Simulation summary

monoclinic Cd3S2Se in Cm (biaxial ε_∥ = -2.25%, (100) plane) was studied in LDA, where its effective mass of electrons equals 0.08 m_0. monoclinic NaMg4LaSb4 in P2/m (cell parameters taken from NaMg4LaBi4) was studied in LDA, where its effective mass of electrons equals 0.33 m_0. orthorhombic HfTaSi2 in Cmmm was studied in r2SCAN (remark: doubtful), where its DOS within ~0.2 eV of E_F equals 0.470 states/eV per atom. Within WC, c-hafnium oxide is found to have a volume of 10.7 Å^3/atom. Measurements on it find a volume of 11.15 Å³/atom (diffraction). orthorhombic Pd3AlPb2Br2 in Imm2 was studied in LDA, where its DOS within ~0.2 eV of E_F equals 0.351 states/eV per atom. Within PBEsol+U, an isolated sheet of vanadium disulfide (isotropic in-plane strain of +1%) is found to have a CBM depth below vacuum of 5.88 eV. Within LDA, Zr2CN in Pm is found to have a volume of 12.0 Å^3/atom. Within PBE, rhombohedral PbSnO2 in R3m (biaxial ε_∥ = +3%, (0001) plane) is found to have a strain along the (0001) plane normal of -3.555 %. Within PET-MAD-S 1.6 (machine-learned potential), MgHgCu in Imma is found to have a VRH shear modulus G of 27.32 GPa, a Hill Young's modulus E_H of 73.57 GPa, a Poisson's ratio (Voigt–Reuss–Hill average) of 0.347, an aggregate compressional wave velocity V_P of 3.596 km/s, a polycrystalline transverse sound velocity of 1.742 km/s and an elastic Debye temperature θ_D of 223.5 K. orthorhombic HfSn2GeO8 in Imm2 was studied in PBEsol, where its computed energy band gap equals 1.38 eV. Within SevenNet-l3i5 (machine-learned potential), rhombohedral HfTi2Cr2N5 in R3m is found to have an E_f of -1.17 eV/atom. PtPd2NiSi4 in Pm (+1% biaxial strain in the (010) plane) was studied in PBEsol, where its computed energy band gap equals 0.00 eV. Within rSCAN, monoclinic MoSeTe in Pm is found to have a DOS within ~0.4 eV of E_F of 0.304 states/eV per atom. zinc oxide (biaxial ε_∥ = +1.5%, (0001) plane) was studied in PET-MAD-S 1.6 (machine-learned potential), where its lowest zone-centre optic mode frequency (negative when imaginary) equals 95.67 cm⁻¹. monoclinic Ga3AlN4 in Pm was studied in PBE+D3(BJ), where its computed smallest direct gap equals 2.532 eV. As measured, Ga3AlN4 (alloy, P63mc) has a band gap of 3.95 eV (film, 106 nm, 300 K, spectroscopic ellipsometry). orthorhombic HZO in Cmmm (biaxial ε_∥ = -2%, (001) plane) was studied in SevenNet-l3i5 (machine-learned potential), where its elastic strain energy equals 10.77 meV per atom and its ⟨σ_∥⟩ (tension positive) equals -6.722 GPa. ilmenite-type zinc metagermanate in R-3 was studied in PBE, where its computed energy band gap equals 2.09 eV. hexagonal WCrSe4 in P-6m2 was studied in rev-vdW-DF2, where its effective mass of electrons equals 1.42 m_0. Within PBE+D3(BJ), AgP2NbSe6 in C2 is found to have a volume of 23.1 Å^3/atom. cubic V6SiAs in Pm-3 was studied in r2SCAN, where its DOS within ~0.2 eV of E_F equals 0.961 states/eV per atom. WC-type tungsten mononitride was studied in MS2, where its E_f equals -0.11 eV/atom. Experimentally, it has a formation enthalpy of -24.5 kJ/mol, or -0.127 eV/atom (δ, WC-type, 298 K). Within HSE06, zinc-blende AlP in F-43m (+0.75% biaxial strain in the (001) plane) is found to have a computed energy band gap of 2.32 eV. Experimentally, unstrained AlP (sphalerite, F-43m) has a band gap of 2.5 eV (298 K). hexagonal cupric oxide in P6_3mc was studied in SevenNet-l3i5 (machine-learned potential), where its VRH shear modulus G equals 4.01 GPa, its Hill Young's modulus E_H equals 11.90 GPa, its elastic modulus C11 equals 139.0 GPa, its elastic modulus C12 equals 137.6 GPa, its elastic modulus C13 equals 112.2 GPa and its elastic modulus C33 equals 134.5 GPa. Measurements on CuO (C2/c) find a shear modulus of 47 GPa (polycrystal, measured elastic data extrapolated to full density) and a Young's modulus of 125 GPa (polycrystal, measured elastic data extrapolated to full density). tetragonal Mn3Co3Pt2 in P4mm (biaxial ε_∥ = +2%, (001) plane) was studied in r2SCAN (remark: not the ground state), where its DOS within ~0.2 eV of E_F equals 0.551 states/eV per atom, its spin polarisation in the vicinity of the Fermi level equals -42.90 %, its max. atomic spin moment m_s equals 3.881 μB and its ⟨σ_∥⟩ (tension positive) equals 2.041 GPa. trigonal SnSi3C2Ge2 in P3m1 was studied in rev-vdW-DF2, where its DOS within ~0.2 eV of E_F equals 0.184 states/eV per atom. tetragonal Sn3C2Ge in I-4m2 was studied in PBE, where its E_f equals 0.71 eV/atom. orthorhombic BaSrZr2O6 in Pmm2 was studied in revTPSS, where its effective mass of electrons equals 0.51 m_0. Hf5S6Se4 in P-3m1 (P-3m1 order with 20% unlike pairs) was studied in LDA (remark: doubtful: it includes the strain energy of another functional's geometry), where its energy relative to the P3m1 ordering equals 0.005 meV per atom. Within MACE-MPA-0 (machine-learned potential), monoclinic W2Nb2GeSi7 in Pm is found to have a lowest zone-centre optic mode frequency (negative when imaginary) of 125.5 cm⁻¹. β-germanium telluride was studied in r2SCAN, where its VRH shear modulus G equals 44.80 GPa, its Hill Young's modulus E_H equals 104.3 GPa, its elastic modulus C11 equals 160.2 GPa, its elastic modulus C12 equals -2.55 GPa and its elastic modulus C44 equals 29.34 GPa. When GeTe (R3m) is measured, the shear modulus is 23.4 GPa (ultrasonic pulse-echo time of flight). When GeTe (rhombohedral, R3m) is measured, the Young's modulus is 58.5 GPa (ceramic, 300 K, derived from ultrasonic sound velocities). Within PBEsol, monoclinic MnFe3Co4 in Cm is found to have a spin polarisation in the vicinity of the Fermi level of -28.44 % and a max. atomic spin moment m_s of 2.589 μB. rhombohedral Sc2BiFeO6 in R3 (biaxial ε_∥ = +3%, (11-20) plane) was studied in PBEsol, where its volume equals 12.5 Å^3/atom.